DFT results

HSE06 predicts that monoclinic Ag2Ba2S2Se (space group C2/m) has a calculated E_g of 2.00 eV.
mBEEF gives the (11-20) surface of AlBiS2 (space group R-3m) (7.0 Å film) an E_vac − E_CBM of 4.47 eV.
PBEsol predicts that monoclinic ordered NbPdSi0.75Ge0.25 (space group Pm) has a mean atomic volume of 15.0 A^3/atom.
PBEsol predicts that a sheet of NbW3Te8 has a near-Fermi-level density of states (DOS, window half-width ≈ 0.4 eV) of 0.342 states/eV per atom.
PBEsol predicts that hexagonal Ni3YSi2 (space group P6/mmm) has a mean atomic volume of 13.5 A^3/atom.
rev-vdW-DF2 gives triclinic VSeSN3Cl2 (space group P-1) a ΔE_f of -0.30 eV/atom.
HSE06 predicts that the trigonal Al2BPAs2 (11-20) surface (space group P3m1) (5.6 Å thick) has an IP of 5.15 eV.
PBEsol gives a neutral interstitial O atom (O_i) in orthorhombic Zr3MgN (space group Pmmm) (calculated in a cell of 30 atoms) a near-Fermi-level density of states (DOS, window half-width ≈ 0.4 eV) of 0.632 states/eV per atom.
r²SCAN predicts that a neutral vacancy on the Mg sublattice (V_Mg) (site 2 of 2) in orthorhombic ordered Mg0.375Cd0.5Zn0.125O (space group Pmm2) (supercell size: 32 atoms, reference: pure elements) has an E_form of 7.73 eV.
HSE06 gives the tetragonal NaBH4 (110) surface (space group P42/nmc) (9.0 Å thick) (remark: doubtful: two programs disagree under PBEsol) a separation of the film's two opposite outermost atomic planes of 7.662 Å.
PBEsol predicts that the hexagonal Co (0001) surface (space group P6/mmm) (3.2 Å thick) has an average nearest-neighbour interatomic distance of 2.201 Å, a separation of the film's two opposite outermost atomic planes of 2.149 Å and a shortest interatomic distance d_min of 2.149 Å.
r²SCAN+rVV10 predicts that Si incorporated on the Sb sublattice (Si_Sb) (site 4 of 4) in rhombohedral ordered Ga0.375Al0.625As0.5Sb0.5 (space group R3m) (substituted fraction x = 1/12) (remark: doubtful) has a total magnetization of the cell of 0.250 μB and a maximum local spin moment of 0.041 μB.
rMS-RPBEl gives a slab cut parallel to the (101) plane of CrW2 (roughly 12 Å in thickness, corresponding to a {310} face of the cubic parent) a WF of 3.62 eV.
r²SCAN gives the orthorhombic GaBa2Se (001) surface (space group Cmcm) (6.8 Å thick) an average nearest-neighbour interatomic distance of 2.947 Å, a separation of the film's two opposite outermost atomic planes of 4.729 Å and a shortest interatomic distance d_min of 2.482 Å.
r²SCAN predicts that orthorhombic ordered Zr1.5Ti2.5AuAg (space group Imm2) has a ρ_calc of 8.322 g/cc, an average nearest-neighbour interatomic distance of 2.879 Å, an a-axis length of 4.364 Å, a b-axis length of 4.378 Å, a cell length c of 23.45 Å and an average distance from Zr to its 12 nearest neighbors of 3.001 Å.
PET-OMAD-S (machine-learned potential) gives the tetragonal InPd7Ge2 (100) surface (space group I4/mmm) (4.0 Å thick) a γ_surf of 1.49 J/m2.
PBEsol gives the orthorhombic NiCo3 (100) surface (space group Pmmn) (11.9 Å thick) a magnetization M of 1.42 Bohr magnetons per atom.
HSE12s gives hexagonal CuPd3SrB (space group P6/mmm) a near-Fermi-level density of states (DOS, window half-width ≈ 0.4 eV) of 0.248 states/eV per atom.
SCAN+rVV10 gives the (110) surface of Rb3TaSe2Po2 (space group Fmm2) (21.2 Å film) (remark: doubtful: it includes the strain energy of another functional's geometry) a γ_surf of 0.24 J/m2.
r²SCAN gives a neutral Pt-on-Ru antisite in RuRh2Pt (space group I-4m2) (32-atom cell, from the pure elements) an E_form of -0.25 eV.
TASK gives an Ag substitutional (Ag_Si) (site 1 of 3) in open-framework Si (Si24) (2.78% Ag-doped) a maximum local spin moment of 0.105 μB.
PBEsol predicts that a neutral Pt vacancy (site 1 of 2) in Ba2Pt6SnGe (space group C2/m) (30-atom cell) has a near-Fermi-level density of states (DOS, window half-width ≈ 0.4 eV) of 0.384 states/eV per atom.
HSE06 predicts that the trigonal Mo4W3Ta2 (11-20) surface (space group P-3m1) (8.9 Å thick) (remark: doubtful: it includes the strain energy of another functional's geometry) has a γ_surf of 3.41 J/m2.
HSE06 gives Bi incorporated on the Sb sublattice (Bi_Sb) in tetragonal Sc2SbO2 (space group I4/mmm) (substituted fraction x = 1/5) a near-Fermi-level density of states (DOS, window half-width ≈ 0.4 eV) of 0.112 states/eV per atom.
r²SCAN predicts that monoclinic Zn2CdMg3Se6 (space group Cm) has an a-axis length of 15.39 Å, a b-axis length of 4.156 Å and a cell length c of 9.908 Å.
r²SCAN+D3(BJ) predicts that monoclinic Sn2TiS2Se4 (space group C2/m) (remark: doubtful: the gap is so narrow that the bands may be crossed or inverted) has a calculated E_g of 0.12 eV.
MEAM (force field) gives tetragonal Pd2Y3 (space group P4/mbm) (remark: without LO-TO splitting) a top zone-centre optical mode of 195 cm⁻¹.
PET-OMat-S (machine-learned potential) predicts that Ca3Mg3In2Ga (space group P-62m) has a mean atomic volume of 26.7 A^3/atom.
PET-MAD-S 1.6 (machine-learned potential) gives tetragonal Ir2HfSc (space group P4/mmm) a mean atomic volume of 17.2 A^3/atom.
HSE06+D3 predicts that a nanosheet of monoclinic AsSe2 (space group C2/m) (2-layer) (remark: doubtful) has an IP of 5.17 eV.
HSE12 predicts that the (010) surface of gamma-CsPbI3 (space group Pnma) (9.5 Å film) has an IP of 6.39 eV. Experiment gives CsPbI3 (orthorhombic perovskite, Pnma) an ionisation energy of 6.25 eV (film, UPS with fitted band onset).
r²SCAN+rVV10 gives monoclinic Sn3CdAt8 (space group Pm) a bulk modulus B of 16 GPa.